Simulation summary

Compound; Symmetry; System; lab value; Functional; Remark; Result
strontium cerium hafnium oxide SrCeHf₂O₇; Imma, orthorhombic; -; -; HSE06 hybrid DFT; -; "calculated direct gap Eg^dir 2.74 eV; calculated band gap including spin-orbit coupling 2.55 eV"
copper oxide Cu₂O; C2/m, monoclinic; -; Cu2O (Pn-3m): volume = 12.97 Å³/atom (diffraction); r²SCAN+U; -; atomic volume 12.7 A^3/atom
scandium tantalum carbide ScTaC₂; R-3m, rhombohedral; -; -; r2SCAN meta-GGA; -; "theoretical density 8.87 g/cm3; energy relative to competing phases -38 meV per atom; atomization energy per atom 7.63 eV/atom; DOS at the Fermi level 0.12 per eV per atom"
yttrium gallium silicide Y₂GaSi; Amm2, orthorhombic; -; -; r2SCAN meta-GGA; -; "theoretical density 5.02 g/cm3; energy relative to competing phases -19 meV per atom; atomization energy per atom 4.80 eV/atom; DOS at the Fermi level 0.33 per eV per atom"
Cu-Zn-Al compound Cu₆Zn₆Al; I4/mmm, tetragonal; (112) surface plane; -; r2SCAN meta-GGA; -; work function φ 4.64 eV
AlN; F-43m; -; "AlN (phase not stated): density = 3.26 g/cm³ (298 K, hexagonal); AlN (wurtzite, P63mc): cohesive energy = 5.8 eV per atom"; r2SCAN meta-GGA; -; "theoretical density 3.27 g/cm3; energy relative to competing phases 24 meV per atom; atomization energy per atom 5.81 eV/atom"
thulium copper magnesium sulfide TmCuMgS₃; R3m, rhombohedral; -; -; HSE06 hybrid DFT; 4f levels left out; calculated band gap 2.48 eV
barium aluminum protactinium oxide Ba₂AlPaO₆; Fm-3m, cubic; -; -; r2SCAN meta-GGA; -; "shear modulus G 78 GPa; modulus of elasticity 200 GPa"
aluminum titanium oxide Al₂TiO₅; Pbam, orthorhombic; -; -; HSE06 hybrid DFT; -; calculated band gap 3.02 eV
Hf5NbN6; C2/m; -; -; r2SCAN meta-GGA; -; formation energy -1.78 eV/atom
copper oxide CuO; Pm-3m, cubic; temperature: 300; CuO (C2/c): thermal conductivity = 17.6 W/(m K) (300 K); Boltzmann equation in PET-OMat, on a structure that the potential relaxed and DFT didn't; -; "average lattice thermal conductivity at 300 K from the Boltzmann transport equation with a machine-learned potential 6.05 W/mK; largest principal value of the lattice thermal conductivity tensor at 300 K (machine learning interatomic potential, phonon BTE) 6.05 W/mK; LTC in the most thermally resistive direction at 300 K from the phonon Boltzmann equation with MLIP force constants 6.05 W/mK; ratio of maximum to minimum directional lattice thermal conductivity at 300 K from the Boltzmann transport equation with a machine learning interatomic potential 1.00; directionally averaged lattice thermal conductivity κL of the isotopically pure crystal at 300 K from the phonon BTE with an ML potential 6.09 W/mK; average phonon linewidth-to-frequency ratio at 300 K from the Boltzmann transport equation with a machine-learned interatomic potential 7.76 %"
NdNOF₄; P2₁/m, monoclinic; -; -; r²SCAN+rVV10; -; atomic volume 13.3 A^3/atom
nickel copper silicide NiCuSi₄; P4/mmm, tetragonal; -; -; r2SCAN meta-GGA; -; net magnetization 0.00 μB/atom
Mg2NiCuGeP; Pmm2; spin-orbit: if heavy; -; phonons alone in r²SCAN, at 300 K; -; "r2SCAN electron-phonon resistivity at 300 K, SOC-corrected where applicable 18.07 μΩ-cm; electron MFP at 300 K (r²SCAN, incl. SOC correction if any) 8.2 nm"
sodium indium sulfide NaIn₂S₃; Immm, orthorhombic; (011) surface plane; -; r²SCAN+rVV10; -; surface energy per unit area 0.44 J m-2
thorium molybdenum sulfide ThMo₆S₈; R-3, rhombohedral; gap: G0W0, wavelength: 589, thickness: 100; -; r²SCAN with independent particles and G0W0's gap, at long wavelengths; -; "index of refraction n(λ → ∞) at the independent-particle level 4.03; static birefringence Δn (IPA) 0.234"
ordered BeGe₀.₅Si₀.₅N₂; I-4, tetragonal; (100) surface plane; -; r²SCAN+rVV10; -; surface energy per unit area 4.03 J m-2
mercury selenide HgSe₃; C2, monoclinic; -; -; r²SCAN+rVV10; -; compression modulus 24 GPa
Sc4NbV3Ir8Sb8; P-4; -; -; Meep, on r²SCAN with the gap of HSE06; -; wire-grid polarizer extinction ratio at 365 nm 63.5 dB
Li₂MgNbO₂F₃; Imm2, orthorhombic; temperature: 300; -; r2SCAN meta-GGA; -; c-axis phonon thermal conductivity κph at T = 300 K (Boltzmann transport equation, r²SCAN meta-GGA) 4.87 W/mK
Zr2TiB6; Pbam; -; -; r2SCAN meta-GGA; -; compression modulus 237 GPa
Ta-Al compound Ta₅Al₃; P-4m2, tetragonal; -; -; r²SCAN, with independent particles; -; "thin-film extinction coefficient (k) at λ = 248 nm 2.53; real part of the film's complex refractive index at 248 nm 2.04"
Sc-Ir-Al compound Sc₂IrAl; Fm-3m, cubic; spin-orbit: if heavy; -; the Boltzmann equation for a metal (on r²SCAN's electron-phonon coupling, with PBEsol's spin-orbit correction); -; "r2SCAN electron-phonon resistivity at 300 K, SOC-corrected where applicable 51.15 μΩ-cm; r2SCAN electron-phonon resistivity at 300 K in the lowest-resistivity direction, including any SOC correction 51.15 μΩ-cm; ratio of worst-direction to best-direction resistivity in r2SCAN, after any SOC correction 1.00; electron MFP at 300 K (r²SCAN, incl. SOC correction if any) 6.5 nm; electron mean free time in the Drude model at 300 K 15.3 fs; r2SCAN resistivity of a square wire of width 8 nm at 300 K, including any spin-orbit correction 74.5 μΩ-cm"
Be₁₂SiB₆; Pmm2, orthorhombic; wavelength: 633, thickness: 10; -; DFT (PBEsol); -; "reflectivity difference ΔR between polarisations at λ = 633 nm 22 points; redness minus yellowness (a* − b*) 47"
MoB₂S₄; R-3m, rhombohedral; -; -; r²SCAN+rVV10; -; "κ-weighted median phonon MFP (r2SCAN, BTE, 300 K) 167.2 nm; isotope-pure κph at T = 300 K, averaged over directions (BTE, r2SCAN) 107.35 W/mK; r2SCAN BTE 4ph share of heat-carrying phonon scattering at T = 300 K 3.0 %"
NF₃; R3m, rhombohedral; -; -; HSE06+D3; -; formation energy -0.51 eV/atom
Ac4Sn3; I-43d; no spin; -; r2SCAN meta-GGA; -; "theoretical density 7.83 g/cm3; atomization energy per atom 4.28 eV/atom; DOS at the Fermi level 0.024 per eV per atom"
Cu₃Mg₂SbO₆; R-3c, rhombohedral; -; -; r2SCAN meta-GGA; -; "κ_lat along the a axis at 300 K from the phonon Boltzmann equation in r2SCAN 13.46 W/mK; b-axis lattice thermal conductivity at 300 K from the Boltzmann transport equation with r2SCAN 13.46 W/mK; c-axis phonon thermal conductivity κph at T = 300 K (Boltzmann transport equation, r²SCAN meta-GGA) 15.89 W/mK; κ-weighted median phonon MFP (r2SCAN, BTE, 300 K) 63.9 nm; isotope-pure κph at T = 300 K, averaged over directions (BTE, r2SCAN) 14.57 W/mK; r2SCAN BTE 4ph share of heat-carrying phonon scattering at T = 300 K 17.2 %"
ruthenium boride Ru₂B; P6₃/mmc, hexagonal; (20-21) surface plane; -; r2SCAN meta-GGA; -; work function φ 4.91 eV
AgP2; P21/c; temperature: 600, bands: hse06, carriers: holes, doping: 19; -; phonons at Γ and the response to a field (r²SCAN); -; "static dielectric constant used in AMSET 13.5; effective phonon energy for polar optical scattering 16 meV"
Ca3PbTe4; Pm-3m; gap: G0W0, wavelength: 248, period: 100, width: 30, height: 150; -; r²SCAN+rVV10 with the gap of G0W0 from r²SCAN, with independent particles; -; "real part of the film's complex refractive index at 248 nm 2.76; thin-film extinction coefficient (k) at λ = 248 nm 1.84"
TlCoPO₄; P2₁, monoclinic; temperature: 300; -; Boltzmann equation in r²SCAN+U; -; "mean phonon Γ/ω (r2SCAN+U, 300 K) 7.5 %; off-diagonal share of the phonon thermal conductivity at 300 K (Hubbard-corrected r2SCAN) 56 %"